DFT results

Compound  Symmetry  System  Theory  Remark  Theoretical band-gap energy [eV]  observed
GaInO3  Cm  -  PBE+D3  -  1.46  GaInO3 (β-Ga2O3 type, C2/m): band gap = 3.3 eV (approximate)
hexagonal trisodium phosphide  P63/mmc  (0001)-oriented surface, 13.2 Å film  DFT-LDA  -  0.64  -
BiAsN2F2  C2/c  -  HSE06@PBE  -  3.13  -
titanium(III) nitride  -  (110)-oriented surface, 7.5 Å film  BLYP  -  0.00  bulk TiN (rock-salt (B1), Fm-3m): band gap = 0 eV (a metal, no gap)
yttrium trichloride  C2/m  atomically thin sheet, 1 layer  vdW-DF-cx  -  4.89  -
WSeTe  P-3m1  -  PBE+rVV10L  doubtful: the gap is so narrow that the bands may be crossed or inverted  0.11  -
wurtzite mercury(II) sulfide  -  (10-10)-oriented surface, 14.4 Å film  HSE06 hybrid DFT  -  0.95  bulk HgS (phase not stated): band gap = 2.0 eV (pigment vermilion)
boron monoarsenide  P63/mmc  atomically thin sheet, 4 layers  HSE06 hybrid DFT  -  0.30  bulk BAs (cubic (zinc blende), F-43m): band gap = 1.82 eV (single crystal, 300 K, UV-visible absorption)
GaAlO3  R-3  -  HSE06@PBE  -  5.87  GaAlO3 (alloy, R-3c): band gap = 6.45 eV (film, XPS energy-loss onset)
CaCdCl4  C2/m  -  LDA (VWN)  -  3.45  -
MoPt2-type VPt2  -  (001)-oriented surface, 8.4 Å film  r2SCAN meta-GGA  -  0.00  -
CsRbTl2BrCl5  Imm2  -  HSE06 hybrid DFT  -  1.33  -